Computed values

At the r2SCAN level, the (10-10) surface plane of ScAuSn (space group P6_3mc) (15.7 Å film) shows a density of states within about 0.2 eV of the Fermi level of 0.342 states/eV per atom.
According to LDA, a (010) film of TaW2Mo (about 11 Å thick (on the ordered crystal's own axes), with Ru for the outermost Mo) has a work function of 4.87 eV.
According to r2SCAN, a neutral vacant Mg site (Va_Mg) in MgZr4InC2 (space group P-6m2) (32-atom cell) has a mean outward shift of the defect site's first shell of neighbours of 0.004 Å and a largest shift of a host atom of 0.065 Å.
According to HSE06, Sn substituting for In (Sn_In) (site 4 of 4) in In7As5Sb2 (space group I-4m2) (1 in 14) has a substitution energy of 1.09 eV.
According to WC, HfGe2 (space group Cmcm) has a density of states within about 0.2 eV of the Fermi level of 0.294 states/eV per atom.
At the r2SCAN level, Hf substituting for Bi (Hf_Bi) (site 2 of 2) in Y3BiO7 (space group P-1) (1 in 4) shows a net spin moment of the cell of 1 μB and a largest spin moment on one atom of 0.447 μB.
At the HSE06 level, the (110) surface plane of MnP-type PtGe (space group Pnma) (4.7 Å film) shows a work function of 4.78 eV.
According to rVV10, AlOCl (space group Pca2_1) has a volume of 18.7 Å³ per atom. When AlOCl (Pmmn) is measured, the volume is 16.71 Å³/atom (diffraction).
At the r2SCAN level, a sheet of Ge2Te3 (space group R-3m) (1 layer) shows a work function of 4.96 eV.
At the r²SCAN+D4 level, neutral Cu on the Ag site (Cu_Ag) in AgCu5 (space group P4/mmm) (54-atom cell) shows a density of states within about 0.4 eV of the Fermi level of 0.279 states/eV per atom.
At the SG4 level, Au substituting for Pt (Au_Pt) in La2PtCu3 (space group Fmmm) (1 in 6) shows a density of states within about 0.4 eV of the Fermi level of 0.636 states/eV per atom.
According to PBEsol, Ru2Si (space group Pnma) has a formation energy of -0.43 eV per atom.
At the optB88-vdW level, the (110) surface plane of Pd2Au2Cu (space group C2/m) (14.1 Å film) shows a work function of 5.17 eV.
At the HSE06 level, neutral Sn on the In site (Sn_In) in BaPt2InSn (space group P-1) (30-atom cell, from the pure elements) (remark: doubtful: it includes the strain energy of another functional's geometry) shows a formation energy of -0.27 eV.
According to PBEsol+SOC, CrAlF6 (space group R-3) has a largest spin moment on one atom of 2.787 μB and a largest orbital moment on one atom, in size of 0.041 μB.
At the HSEsol level, Mg2HgZnSeS3 (space group Cm) shows a calculated band gap of 2.53 eV.
According to LDA, the (100) surface plane of YScGa (space group P4/nmm) (6.4 Å film) has a work function of 2.71 eV.
According to LDA, the (11-20) surface plane of HgZn4STe4 (space group R3m) (6.4 Å film) has an electron affinity of 3.86 eV.
At the PBEsol level, Hf2Zr5TaON7 (space group P1) (far pair) shows a density of states within about 0.4 eV of the Fermi level of 0.309 states/eV per atom.
At the rev-vdW-DF2 level, the (101) surface of ZrW4Mo5 (space group P4/mmm) (9.3 Å film) shows a work function of 3.91 eV.
According to r2SCAN, a neutral W vacancy in Ca2CoWO6 (space group P21/c) (40-atom cell, from the pure elements) has a formation energy of 9.01 eV.
According to r2SCAN, the (110) surface plane of Sc5Ni4Zn (space group P4/mmm) (6.7 Å film) has a mean distance to the nearest neighbour of 2.642 Å, a distance between the film's outermost nuclei of 4.625 Å and a shortest distance between two atoms of 2.506 Å.
According to PBEsol+SOC, TiCo2Si (space group Fm-3m) has a density of states within about 0.2 eV of the Fermi level of 0.469 states/eV per atom, a largest spin moment on one atom of 0.975 μB and a largest orbital moment on one atom, in size of 0.026 μB.
According to HSE06, Ba2LaAg5S6 (space group C2/m) has a calculated widest gap near the Fermi level of 2.265 eV and a calculated gap between filled and empty levels of 2.265 eV.